Simulation summary

PdFe (R3̄m, No. 166), (101̄0) surface plane, film 6.3 angstroms in thickness / DFT (PBE) / surface energy 1.58 J/m2
SnGe3Si2N8 (Pm), neutral N vacancy (site 1 of 8), 28-atom cell / DFT (PBEsol) / mean outward shift of the defect site's first shell of neighbours -0.108 Å / largest shift of a host atom 0.229 Å
HfTiTa2Nb2C6 (P3m1), Mo substituting for Hf, 1 in 4 / DFT (PBEsol) / density of states within about 0.4 eV of the Fermi level 0.328 states/eV per atom
Hf2Zr2Te3Se3S2, sheet / SevenNet-l3i5 (machine-learned potential) / energy of mixing from Hf2Zr2Se3S5 and Hf2Zr2Te5Se3 as such sheets -6.085 meV/atom
TaScO₄ (C2/c, No. 15) / DFT (PBE) / volume 11.3 Å³/atom
GeSiO₄ (Cmmm, No. 65), (0 1 0) surface plane, film 6.1 angstroms in thickness / DFT (PBEsol) / theoretical band gap 2.54 eV
SnMgAs₂ (R3m, No. 160), (112̄0) surface plane, film 8.7 angstroms in thickness / DFT (PBE) / electron affinity 4.52 eV
Ni₅Pd, slab cut parallel to the (100) plane, t_film ≈ 8 Å, surface ∥ parent {110}_cubic, outermost Ni → Pt / PBE+rVV10L / density of states within about 0.2 eV of the Fermi level 1.473 states/eV per atom / spin polarisation near the Fermi level -54.29 % / largest spin moment on one atom 0.762 μB
SnSi3C4 (P3m1), (11-20) surface, 8.0 Å film / DFT (PBEsol) / mean distance to the nearest neighbour 1.868 Å / distance between the film's outermost nuclei 7.299 Å / shortest distance between two atoms 1.748 Å
α-Si3N4 (P31c), neutral N vacancy (site 2 of 4), 28-atom cell / PBE0 / theoretical widest gap near the Fermi level 3.102 eV / theoretical gap between filled and empty levels 0.000 eV / net spin moment of the cell 1 μB / largest spin moment on one atom 0.110 μB [observed: undoped Si3N4 (P31c): optical gap 5.6 eV (powder, diffuse reflectance edge)]
AgNaN₂O₄ (Cm, No. 8) / SevenNet-l3i5 (machine-learned potential) / formation energy -0.54 eV/atom
Sn₂GeSi (Pmm2, No. 25), in-plane biaxial strain of +0.5%, (001)-oriented, i.e. {001} in the tetragonal setting / DFT-LDA / lattice constant a 4.213 Å / lattice constant b 4.266 Å / lattice constant c 6.001 Å
NiCu (C2/m) / r2SCAN+rVV10 (remark: doubtful: it includes the strain energy of another functional's geometry) / formation energy 0.07 eV/atom
Hg₂Pt (P4/mmm, No. 123), Ni at the Pt position (Ni_Pt), 1/8 substitution / DFT (PBEsol) (remark: doubtful) / density of states within about 0.4 eV of the Fermi level 0.320 states/eV per atom
MnP-type PdSi, (0 0 1) surface plane, film 9.1 angstroms in thickness / optB88-vdW / work function 4.73 eV
Sn2Si3C4Ge (Cm), neutral Ge-on-Sn antisite (next to 3 C and 1 Ge), 30-atom cell, from the pure elements / AM05 (remark: doubtful: it includes the strain energy of another functional's geometry) / formation energy -0.41 eV